Calculated properties

With r²SCAN+rVV10, we obtain for K4Cu8Te11 (C2/m) an atomic volume of 26.6 Å^3/atom. With DFT (r2SCAN), we obtain for Ti2Cu3Al (P63/mmc) an atomic volume of 13.9 Å^3/atom. With r²SCAN+U, we obtain for the nickel platinum oxide NiPtO4 (Cmmm) an atomic volume of 10.4 Å^3/atom. With DFT (r2SCAN), we obtain for the Sc-Zr-Ni-Al compound ScZrNi2Al4 (Amm2) an atomic volume of 15.7 Å^3/atom. Calculations on the V-Rh-Pd compound V5Rh4Pd (P4/mmm) with DFT (r2SCAN) yield an atomic volume of 13.6 Å^3/atom. Calculations on the Pd-Bi compound Pd5Bi4 (C2/m) with DFT (r2SCAN) yield an atomic volume of 20.8 Å^3/atom. With DFT (r2SCAN), we obtain for the La-Y-Sn compound La2YSn7 (Cmmm) an atomic volume of 28.3 Å^3/atom. Calculations on C12H8O2 (P21/c) with r²SCAN+rVV10 yield an atomic volume of 9.2 Å^3/atom. Experiment gives it a volume of 9.69 Å³/atom (100 K, diffraction). Calculations on the manganese hafnium telluride MnHf3Te8 (R-3m) with r²SCAN+rVV10 yield an atomic volume of 30.7 Å^3/atom. Calculations on C4H16Cl4CuN6 (C2/c) with r²SCAN+rVV10 yield an atomic volume of 10.4 Å^3/atom. In the lab, C4H16Cl4CuN6 (C2/c) shows a volume of 11.14 Å³/atom (293 K, diffraction). Calculations on Ca4H5Si3B5O20 (P1) with DFT (r2SCAN) yield an atomic volume of 9.3 Å^3/atom. Calculations on the francium plutonium sulfide Fr2Pu3S6 (C2/m) with r²SCAN+rVV10 yield an atomic volume of 32.8 Å^3/atom.